r2SCAN gives RuPd₃Ge₄ (space group Pm) a lattice parameter along the a axis of 5.803 Å, a b lattice parameter of 3.346 Å, a cell parameter along the c axis of 6.467 Å, a ρ_calc of 9.399 g/cc, an average nearest-neighbour interatomic distance of 2.480 Å and a β angle of the conventional unit cell of 90.05 deg.
PBEsol predicts that SiO2 (space group C2/m) has a lattice parameter along the a axis of 12.92 Å, a b lattice parameter of 2.683 Å, a cell parameter along the c axis of 4.283 Å, a ρ_calc of 4.035 g/cc, an average nearest-neighbour interatomic distance of 1.776 Å and a β angle of the conventional unit cell of 92.33 deg. In experiments on SiO2 (phase not stated), the density is 2.65 g/cm³ (crystalline).
r2SCAN gives Ruddlesden–Popper Sr₃V₂O₇ a lattice parameter along the a axis of 3.851 Å, a cell parameter along the c axis of 20.15 Å, a ρ_calc of 5.299 g/cc, an average nearest-neighbour interatomic distance of 2.090 Å, a shortest bond length from Sr to its first coordination sphere of 2.502 Å and a maximum distance from Sr to its first-shell neighbors of 2.728 Å. Experiment gives it a = 3.839, c = 20.262 Å (single crystal, single-crystal diffraction).
PBEsol gives Li₂FeAlO₄ (space group Pmn2₁) a lattice parameter along the a axis of 6.174 Å, a b lattice parameter of 5.480 Å, a cell parameter along the c axis of 4.953 Å, a ρ_calc of 3.185 g/cc and an average nearest-neighbour interatomic distance of 1.836 Å.
r2SCAN predicts that ScZr₂NbC₄ (space group P2/m) has a lattice parameter along the a axis of 5.651 Å, a b lattice parameter of 3.275 Å, a cell parameter along the c axis of 5.675 Å, a ρ_calc of 6.168 g/cc and an average nearest-neighbour interatomic distance of 2.288 Å.
HSE06 gives 2H-CuAlO₂ (space group P6₃/mmc) a lattice parameter along the a axis of 2.856 Å, a cell parameter along the c axis of 11.31 Å, a ρ_calc of 5.095 g/cc, an average nearest-neighbour interatomic distance of 1.877 Å, a shortest bond length from Al to its first coordination sphere of 1.908 Å and a maximum distance from Al to its first-shell neighbors of 1.908 Å. Experiment gives it a = 2.858, c = 11.293 Å (diffraction). Experiment gives CuAlO2 (rhombohedral, R-3m) a density of 5.104 g/cm³ (X-ray).
r2SCAN gives V6CrRu (space group Cmmm) (at 20 GPa) a lattice parameter along the a axis of 5.775 Å, a b lattice parameter of 8.195 Å, a cell parameter along the c axis of 4.052 Å, a ρ_calc of 7.945 g/cc, an average nearest-neighbour interatomic distance of 2.476 Å and a shortest bond length from Ru to its first coordination sphere of 2.506 Å.
r2SCAN predicts that Ba2Pd6GaAs (space group R-3m) (-1.5% uniaxial strain along [0001]) has a lattice parameter along the a axis of 6.701 Å, a cell parameter along the c axis of 16.83 Å, a ρ_calc of 8.053 g/cc, an average nearest-neighbour interatomic distance of 2.617 Å, a shortest bond length from Ga to its first coordination sphere of 2.495 Å and a maximum distance from Ga to its first-shell neighbors of 2.495 Å.